Computed values

We ran r2SCAN+rVV10 on tetragonal Cl7 K3 Mg2 (space group I4/mmm) and found that its incompressibility is 31 GPa.
When trigonal Li6 P1 Zn2 (space group P3̄m1) is calculated with r2SCAN, the incompressibility is 41 GPa.
When trigonal Al22 As24 Zn1 Zr1 (space group P3m1) is calculated with r2SCAN, the incompressibility is 74 GPa.
When sillimanite (Al2SiO5) (space group Pnma) is calculated with r2SCAN, the incompressibility is 174 GPa. In the lab, Al2SiO5 (Pnma) shows a bulk modulus of 171 GPa (sillimanite, isothermal, K' refined as 4(3)).
When tetragonal Mg5 Pt6 Tl1 (space group P4/mmm) is calculated with PBEsol, the incompressibility is 136 GPa.
We ran r2SCAN on NbV2Re6N6 (space group P63/mmc) and found that its incompressibility is 391 GPa.
We ran r2SCAN on V2O3 (space group P2/c) and found that its incompressibility is 205 GPa. In the lab, V2O3 (karelianite, R-3c) shows a bulk modulus of 171 GPa (isothermal, pressure derivative assumed 4, high-pressure XRD).
We ran r2SCAN on MgZnSe4 (space group P21/c) and found that its incompressibility is 60 GPa.
We ran r2SCAN on palmierite-type strontium phosphate and found that its incompressibility is 96 GPa. In the lab, Sr3(PO4)2 (R-3m) shows a bulk modulus of 89.5 GPa (powder, room-temperature synchrotron XRD in multianvil press to 20 GPa).
When Hf5ZrS8 (space group Cm) is calculated with r2SCAN, the incompressibility is 102 GPa.
When KSr2GdSn12O16 (space group P3) is calculated with r2SCAN, the incompressibility is 33 GPa.
We ran r2SCAN on monoclinic N9 Ta7 (space group C2/m) and found that its incompressibility is 310 GPa.